TiNbFe₃Pt₃ in Pmmm, orthorhombic, 2:2 superlattice by PBEsol → density of states within about 0.4 eV of the Fermi level 0.765 states/eV per atom, spin polarisation near the Fermi level -54.46 %, largest spin moment on one atom 2.462 μB
Sc₄SnGeS₂ in P2/c, monoclinic, 2:2 superlattice by PBEsol → density 4.672 g/cm³, mean distance to the nearest neighbour 2.593 Å, lattice constant a 7.135 Å, lattice constant b 7.494 Å, lattice constant c 6.097 Å, β of the conventional cell 108.4 °
L12 FePt3 in Pm-3m by WC (remark: not the ground state) → net magnetic moment 1.06 μB/atom; vs experimental value: Fe0.25Pt0.75 (alloy, Fm-3m): saturation moment per atom 0.94 μB (4.2 K, magnetization)
Hf2CSe in R3m by HSE03 → volume 15.8 Å³/atom
ordered Mo₀.₅W₀.₅Cr₂ in Pmma, orthorhombic, 2:2 superlattice by PBEsol → volume 12.7 Å³/atom
B1 CdTe by PBEsol (remark: doubtful: two programs disagree under PBEsol) → extinction coefficient at 589 nm 0.982, extinction coefficient at 193 nm 1.747
quaternary Heusler MnFeCoGa in F-43m, 1 + 1 superlattice by r2SCAN → volume 12.0 Å³/atom
SnGeO4 in P-421m, 2 + 2 superlattice by PET-OMat-S (machine-learned potential) → shear modulus (Hill average) 81.08 GPa, Young's modulus (Hill average) 211.3 GPa, Poisson's ratio (Hill average) 0.303, longitudinal speed of sound in a polycrystal 6.734 km/s, transverse speed of sound in a polycrystal 3.578 km/s, elastic Debye temperature 532.7 K
YTiGe in P4/nmm by BEEF-vdW → theoretical band gap 0.00 eV
Ru₂Co₂Cu₂AlGa in P4mm, tetragonal, 2:2 superlattice by HSE06 (remark: doubtful: the cell isn't fully relaxed) → volume 12.9 Å³/atom
ScAlTe₂ in P-3m1, trigonal, 4:4 superlattice by PBEsol → density of states within about 0.4 eV of the Fermi level 0.505 states/eV per atom, shear modulus (Hill average) 32.53 GPa, Young's modulus (Hill average) 81.16 GPa, Poisson's ratio (Hill average) 0.247, longitudinal speed of sound in a polycrystal 4.199 km/s, transverse speed of sound in a polycrystal 2.432 km/s
zinc blende Si₀.₅Ge₀.₅ in F-43m, cubic by vdW-DF-C09 → shear modulus (Hill average) 55.85 GPa, Young's modulus (Hill average) 135.1 GPa, elastic constant C11 131.8 GPa, elastic constant C12 50.21 GPa, elastic constant C44 68.94 GPa, Poisson's ratio (Hill average) 0.209
NaLiSc2S4 in P3m1, 3 + 3 superlattice by mBJ → mean electron effective mass 1.09 m_e
Al2NbVO8 in F-43m, 1 + 1 superlattice by PET-MAD-S 1.6 (machine-learned potential) → volume 11.6 Å³/atom
MgYAu₂Zn₂ in P-3m1, trigonal by SevenNet-l3i5 (machine-learned potential) → bulk modulus 82 GPa
InS in Pnnm, orthorhombic by r2SCAN → lattice constant a 4.709 Å, lattice constant b 10.65 Å, lattice constant c 3.962 Å, density 4.909 g/cm³, mean distance to the nearest neighbour 2.524 Å, mean distance from S to its 3 nearest neighbours 2.547 Å; vs experimental value: a = 4.451, b = 10.65, c = 3.946 Å (orthorhombic, single crystal, 275 K, single-crystal X-ray diffraction, on the paper's own axes), density 5.18 g/cm³
PbGe₅ in P2₁/m, monoclinic by r2SCAN → volume 25.6 Å³/atom
Rh₂PtTi₂Al₂ in P2₁/m, monoclinic, 2:2 superlattice by r2SCAN → density 8.391 g/cm³, mean distance to the nearest neighbour 2.547 Å, lattice constant a 7.276 Å, lattice constant b 4.261 Å, lattice constant c 7.464 Å, β of the conventional cell 109.7 °
HfMn₂Co₂Zn in P-4m2, tetragonal, 2:2 superlattice by HSE03 → theoretical band gap 0.00 eV
BaAg2Ge2 in I4/mmm by MGGAC → density of states within about 0.4 eV of the Fermi level 0.356 states/eV per atom
TaNbAsP in Cm, 1 + 1 superlattice by r2SCAN → volume 16.7 Å³/atom
Ag2Cd2InGa in Pm by r2SCAN → density 8.666 g/cm³, mean distance to the nearest neighbour 2.851 Å, lattice constant a 5.536 Å, lattice constant b 3.078 Å, lattice constant c 7.049 Å, β of the conventional cell 94.09 °
Sc2RuCu in Fm-3m by PBEsol → volume 16.1 Å³/atom
HfV2P in Cmcm by PET-MAD-S 1.6 (machine-learned potential) → volume 14.8 Å³/atom